Computed values

formula	symmetry	case	method	remark	result	measured
C15 ZrCr$_2$	Fd-3m	-	PBE0	-	volume 18.0 Å³ per atom	volume 15.65 Å³/atom (diffraction)
monoclinic neodymium dititanate	P2$_1$	-	PBE0	of the electrons alone, at long wavelengths	refractive index 2.15; birefringence 0.0862	-
CuSe$_3$Br	Pmna	-	BLYP	it relaxed far from the starting structure	calculated least direct gap 1.14 eV	-
thulium nickel borocarbide	I4/mmm, tetragonal	-	DFT (LDA)	-	longitudinal speed of sound 6.15 km/s; transverse speed of sound 3.07 km/s; Debye temperature 468 K	TmNi2B2C (phase not stated): Debye temperature 320 K (1.5 to 400 K, calorimetric, specific heat)
ZrTe$_3$O$_8$	Ia-3	-	HSE06+D3	-	lattice constant a 11.163 Å	a = 11.308 Å (293 K, diffraction)
KY(TeO$_3$)$_2$	Pnma	-	DFT-PBEsol	-	energy of formation -1.92 eV per atom	-
alpha-Al2O3	R-3c	-	DFT-r2SCAN	-	isotropic shear modulus 165 GPa; isotropic Young's modulus 407 GPa; isotropic Poisson's ratio 0.235; elastic constant C11 500 GPa; elastic constant C12 163 GPa; elastic constant C13 120 GPa	shear modulus 159.1 GPa (dynamic measurement), Young's modulus 400 GPa (corundum, ceramic, sintered), Poisson's ratio 0.22 (α), C11 495 GPa (sapphire, 293 K), C12 163.97 GPa (trigonal, single crystal, 300 K), C13 117 GPa (rhombohedral, single crystal)
cubic Y2O3	Ia-3	-	revTPSS	-	volume 15.0 Å³ per atom	volume 14.87 Å³/atom (diffraction)
Ba$_3$InS$_4$Cl	I4/mcm	-	DFT (LDA)	-	lattice constant a 8.142 Å; lattice constant c 14.189 Å	a = 8.361, c = 14.381 Å (296 K, diffraction)
Cr$_2$O$_3$ (chromium(III) oxide)	R-3c	on the r2SCAN+U structure	r2SCANh	-	calculated band gap 3.97 eV	band gap 3.5 eV (eskolaite)
gamma-indium monoselenide	R3m	-	r2SCANh	-	calculated band gap 1.37 eV	band gap 1.25 eV (γ, single crystal, 298 K, PL peak energy, exfoliated multilayer flake about 20 nm thick, photoluminescence)
CsGeB$_3$O$_7$	Pna2$_1$	-	DFT-r2SCAN	-	energy of formation -2.38 eV per atom	-